Simulation summary

According to PET-MAD-S 1.6+D3(BJ) (machine-learned potential), InCs₃F₄ (space group R3m, No. 160) has an elastic constant C44 of 9.90 GPa, a Poisson's ratio (Hill average) of 0.321, a longitudinal speed of sound in a polycrystal of 2.746 km/s, a transverse speed of sound in a polycrystal of 1.411 km/s and an elastic Debye temperature of 158.6 K.
According to PET-MAD-S 1.6 (machine-learned potential), Ru₂ScGe₂ (space group I4/mmm, No. 139) has an elastic constant C44 of 31.96 GPa and a Poisson's ratio (Hill average) of 0.357.
At the PET-OMat-S (machine-learned potential) level, a neutral S vacancy (next to 1 Ni) in a sheet of NiTa2S6 (27-atom cell, from the pure elements) shows a formation energy of 2.16 eV.
At the PBEsol+D3(BJ) level, the RbO₄Br (100) surface (space group Pnma, No. 62) (14.1 Å thick layer) (remark: doubtful: it includes the strain energy of another functional's geometry) shows a surface energy of 0.27 J/m².
At the HSE06 level, an Al-on-Cd substitution (site 1 of 2) in SnCd₄Se₅ (space group C2/m, No. 12) (1/12 substitution) shows a density of states within about 0.4 eV of the Fermi level of 0.072 states/eV per atom.
According to rev-vdW-DF2, the ZnAg₂Sr (112̄0) surface (space group R3m, No. 160) (6.8 Å thick layer) (remark: doubtful: it includes the strain energy of another functional's geometry) has a surface energy of 0.77 J/m².
According to r2SCAN, a Sr-on-La substitution in Al₂ZnLaSi (space group I4mm, No. 107) (1/9 substitution) has a lattice constant a of 4.265 Å, a lattice constant c of 10.70 Å, a mean distance from the doped site to its 16 nearest neighbours of 3.352 Å and a change in volume per atom of 0.305 %.
At the r2SCAN level, the BiMg₅ (101̄0) surface (space group P6̄2m, No. 189) (19.2 Å thick layer) shows a computed band gap of 0.00 eV.
According to r2SCAN+D3(BJ), 1T-niobium disulfide has a lattice constant a of 3.369 Å and a lattice constant c of 5.876 Å. Experiment gives NbS2 (P-3m1) a = 3.42, c = 5.938 Å (film, 293 K, synchrotron powder XRD).
At the PET-OMAD-S (machine-learned potential) level, P substituting for Te (next to 6 Sn) in PbSnSeTe (space group R-3m) (1 in 8) shows a substitution energy of 0.90 eV.
At the HSE06 level, a neutral Mg vacancy in magnesium indium selenide (MgIn₂Se₄) (space group P4̄2m, No. 111) (28-atom supercell, elemental reference states) (remark: doubtful: it includes the strain energy of another functional's geometry) shows a formation energy of 4.43 eV.
According to r2SCAN, the (110) surface of CaLaPdAu (space group F-43m) (10.2 Å film) has a density of states within about 0.2 eV of the Fermi level of 0.780 states/eV per atom.